First-principles data

crystal & space group & system & functional & result & measured \\
\hline
La$_{2}$YAlO$_{6}$ & R-3 & - & LDA & mass density 6.478 g/cm3; ⟨d$_{NN}$⟩ 2.028 Å; lattice parameter a 5.697 Å; unit-cell parameter c 13.40 Å; mean distance between the yttrium site and the 6 closest atoms 2.190 Å & - \\
W$_{2}$NbMoGe$_{2}$Si$_{6}$ & Pm & biaxially strained by +2% in the (001) plane & PBEsol & lattice parameter a 6.617 Å; lattice parameter b 3.300 Å; unit-cell parameter c 7.939 Å; mass density 8.338 g/cm3; ⟨d$_{NN}$⟩ 2.607 Å; shortest W–neighbor distance in the first coordination shell 2.589 Å & - \\
ordered CoGe$_{0.5}$Si$_{0.5}$ & P2$_{1}$/m & - & PBEsol & total magnetic moment per atom 0.06 Bohr magnetons per atom & - \\
ordered Mg$_{0.25}$Cd$_{0.25}$Zn$_{0.5}$Se & Cm & - & GLLB-SC & average electron effective mass 0.14 m_0 & - \\
Cs2FeS2 & Ibam & - & PET-OMat-S (machine-learned potential) & G$_{H}$ 8.11 GPa; E$_{VRH}$ 21.06 GPa; Poisson's ratio ν$_{H}$ in the Hill approximation 0.298; aggregate compressional wave velocity V$_{P}$ 2.692 km s⁻¹; transverse acoustic velocity v$_{T}$ in polycrystalline form 1.443 km s⁻¹; Θ$_{D}$ (elastic) 149.8 K & - \\
Ru$_{2}$Rh & Cmcm & biaxially strained by -3% in the (100) plane & PBEsol & average DOS within approximately ±0.2 eV of the Fermi level 0.790 states/eV per atom; ΔE vs. the undeformed cell 55.49 meV per atom; half-trace of the in-plane stress tensor (compression negative) -22.52 GPa & - \\
HfVSi$_{2}$ & Cmmm & - & PET-OMat-S (machine-learned potential) & lowest optical phonon frequency at Γ (imaginary shown as negative) -38.05 cm^-1 & - \\
HfGeO$_{4}$ (hafnium germanate) & I-4m2 & - & LDA & total (electronic + ionic) dielectric constant 11.4 & - \\
YSc$_{2}$In$_{2}$N$_{5}$ & Amm2 & - & PET-OMAD-S (machine-learned potential) & volume 12.4 A^3/atom & - \\
Be3MnCoZn3 & P-4m2 & +3% shear strain between [110] and [001] & LDA & ⟨d$_{NN}$⟩ 2.357 Å; shortest Be–neighbor distance in the first coordination shell 2.316 Å; longest Be–neighbour distance in the first coordination sphere 2.531 Å & - \\
L11 PtCu & R-3m & - & optB88-vdW & average DOS within approximately ±0.2 eV of the Fermi level 0.417 states/eV per atom; average v$_{F}$ 7.548 10⁵ m/s & - \\
SnPtSe$_{4}$ & P2/m & - & PBE+D3(BJ) & mean distance between the tin site and the 6 closest atoms 2.719 Å & - \\
RuCoNi2Al4 & R-3m & - & WC & average DOS within approximately ±0.2 eV of the Fermi level 0.513 states/eV per atom; spin polarization P close to the Fermi level 10.42 %; maximum local spin moment 0.690 μB & - \\
CrNbO4 & Cmmm & - & MACE-MPA-0 (machine-learned potential) & B$_{0}$ 210 GPa & CrNbO4 (alloy, P42/mnm): bulk modulus 180 GPa \\
Cu$_{3}$SbTe$_{4}$ & Pm-3m & - & PBEsol & lowest optical phonon frequency at Γ (imaginary shown as negative) 30.23 cm^-1 & - \\
Ga$_{3}$PAs$_{2}$ & P3m1 & biaxially strained by -1.5% in the (0001) plane & GFN1-xTB (tight binding) & volume 23.0 A^3/atom & - \\
Li$_{8}$VO$_{6}$ & R-3 & - & WC & maximum local spin moment 0.941 μB & - \\
GeSnO$_{3}$ & Pm-3m & in the unit cell of GeTiO$_{3}$ & PBEsol & ⟨d$_{NN}$⟩ 2.079 Å; mean distance between the tin site and the 6 closest atoms 1.920 Å & - \\
ordered CuIn$_{0.75}$Al$_{0.25}$O$_{2}$ & C2/m & biaxially strained by -1.5% in the (001) plane & vdW-DF-cx & average electron effective mass 0.50 m_0 & - \\
Na$_{6}$Cr$_{7}$O$_{14}$ & R-3 & - & PBE+U & lattice parameter a 7.993 Å; unit-cell parameter c 16.23 Å & - \\
Zn$_{3}$S$_{2}$Te & I-4m2 & - & PBE & calculated band gap 1.07 eV & - \\
PtGa$_{2}$ & I4/mcm & - & PET-MAD-S 1.6 (machine-learned potential) & volume 16.3 A^3/atom & PtGa2 (Fm-3m): volume 17.21 Å³/atom (diffraction) \\
RuCo$_{2}$Cu & Cm & biaxially strained by -1.5% in the (100) plane & PBE & average v$_{F}$ 2.611 10⁵ m/s; spin polarization P close to the Fermi level -33.29 %; maximum local spin moment 1.755 μB; ΔE vs. the undeformed cell 8.959 meV per atom & - \\
ordered In$_{0.75}$Ga$_{0.25}$Se & P3m1 & +0.5% uniaxial strain parallel to [0001] & PBE+D3(BJ) & lowest optical phonon frequency at Γ (imaginary shown as negative) 18.43 cm^-1 & - \\
Fe$_{7}$Co & Immm & biaxially strained by +1% in the (001) plane & PBEsol & average DOS within approximately ±0.2 eV of the Fermi level 0.832 states/eV per atom; spin polarization P close to the Fermi level 33.70 %; maximum local spin moment 2.503 μB; ΔE vs. the undeformed cell 2.619 meV per atom; half-trace of the in-plane stress tensor (compression negative) 3.744 GPa & - \\
NbP (niobium phosphide) & P-6m2 & - & PBEsol & volume 15.6 A^3/atom & - \\
Ga$_{2}$InNSb$_{2}$ & P3m1 & - & PET-OMat-S (machine-learned potential) & lowest optical phonon frequency at Γ (imaginary shown as negative) 25.52 cm^-1 & - \\
HfNbNi$_{2}$ & P4/mmm & - & PBE & total DOS at the Fermi energy 1.045 states/eV per atom & - \\
rock-salt SnP & Fm-3m & - & PW91 & average DOS within approximately ±0.2 eV of the Fermi level 0.326 states/eV per atom; average v$_{F}$ 13.70 10⁵ m/s & - \\
BaPbTi$_{2}$O$_{6}$ & Pmm2 & (100) in-plane biaxial strain of +3%, no out-of-plane cell relaxation & HSE06 & calculated band gap 3.66 eV & - \\
L10 AuCu & P4/mmm & biaxially strained by +2% in the (001) plane & PET-OMat-S (machine-learned potential) & lowest optical phonon frequency at Γ (imaginary shown as negative) 155.7 cm^-1 & - \\
Ga$_{2}$NP & P-4m2 & -3.6% uniaxial strain parallel to [100] & PET-MAD-S 1.6 (machine-learned potential) & volume 15.2 A^3/atom & - \\